Computed values

[PET-MAD-S 1.6 (machine-learned potential)] TaMo [Pm-3m]: mixing energy relative to Mo and Ta in the Im-3m structure = -209.6 meV atom⁻¹
[DFT-PBEsol] Ge3Si2 [Cm]: computed largest eigenvalue gap in the neighborhood of the Fermi level = 0.330 eV, computed E_LUMO − E_HOMO = 0.330 eV [measured: Si0.4Ge0.6 (alloy, amorphous): optical gap 1.53 eV (film, hydrogenated (about 10 at.% H), E04 gap (absorption 10^4 cm-1), photothermal deflection spectroscopy)]
[DFT (LDA)] r-BN [R3m]: conduction-band effective mass = 0.49 m_e
[DFT-PBEsol] CaCu5-type Ni5Y: atomic volume = 13.0 Å^3/atom [measured: volume 13.65 Å³/atom (diffraction)]
[DFT-r2SCAN] monoclinic RhRu5(100) surface [No. 12], 13.1 Å thick: computed Eg = 0.00 eV
[DFT (LDA)] monoclinic HfS2Se2Sn [No. 10], neutral native selenium interstitial, 24-atom supercell, elemental reference states (remark: doubtful: it includes the strain energy of another functional's geometry): formation energy = 0.88 eV
[PET-OMat-S (machine-learned potential)] orthorhombic MnNb(010) surface [No. 65], 11.1 Å thick: E_surf = 1.79 J m⁻²
[PBE+D3] trigonal Al3NP2 [No. 156], neutral aluminum vacancy (next to 3 N and 1 P), 24-site supercell: computed largest eigenvalue gap in the neighborhood of the Fermi level = 1.083 eV, computed E_LUMO − E_HOMO = 0.000 eV
[RPBE] hexagonal Mo3N4Nb [No. 187], niobium-site tungsten, 1 of 4 replaced (remark: doubtful: it includes the strain energy of another functional's geometry): substitution energy E_sub = 1.43 eV
[DFT-PBE] rhombohedral GaInPSb(11-20) surface [No. 160], 4.3 Å thick: avg. NN distance rNN = 2.477 angstrom, slab thickness between the outermost nuclei = 3.239 angstrom, minimum distance between any two atoms = 2.322 angstrom
[optB88-vdW] 2H-tungsten ditelluride: computed Eg = 0.85 eV [measured: WTe2 (1T' monolayer, Pmn21): band gap 0.06 eV (monolayer, film, ARPES)]
[DFT-PBE] 1T-platinum diselenide, neutral hydrogen interstitial, (0001)-oriented, in-plane biaxial strain of +1.5%, supercell size 27 atoms: DOS near EF (about ±0.4 eV) = 0.269 states/eV per atom
[DFT-r2SCAN] rhombohedral Ca2IP(11-20) surface [No. 166], 12.9 Å thick: E_surf = 0.78 J m⁻²
[PBE0] orthorhombic HfO8TiZr2 [No. 21]: computed Eg = 5.40 eV
[DFT-PBE] CuPt-ordered AsGa2Sb, neutral antimony on the arsenic site, 28-atom supercell, elemental reference states (remark: doubtful: it includes the strain energy of another functional's geometry): formation energy = 0.52 eV
[vdW-DF-C09] orthorhombic NbSi6Ta2(001) surface [No. 21], 13.2 Å thick: WF = 4.20 eV